First-principles data

[GGA-PBEsol] Ba₂AgLiTe₂F₂ in #115: effective mass of electrons = 0.30 m_0
[HSE] tetragonal calcium titanate in #140, -1.5% strain applied along the [001] axis: lattice parameter a = 5.387 angstrom, c-axis lattice parameter = 7.638 angstrom, theoretical density = 4.074 g/cc, average nearest-neighbor distance = 2.028 angstrom, min. O–1NN distance = 1.909 angstrom, d_max from O to its first coordination shell = 1.949 angstrom; vs expt.: unstrained CaTiO3 (I4/mcm): a = 5.498, c = 7.783 Å (298 K, diffraction); unstrained CaTiO3 (Pnma): density 4.1 g/cm³ (293 K)
[GGA-PBEsol] Y3RuPb3Ge2 in P-62m: lowest optical phonon frequency at Γ (imaginary shown as negative) = 68.51 cm-1
[GGA-PBEsol] Ba₂IrN₆ in #225: formation energy per atom = 1.0 eV atom⁻¹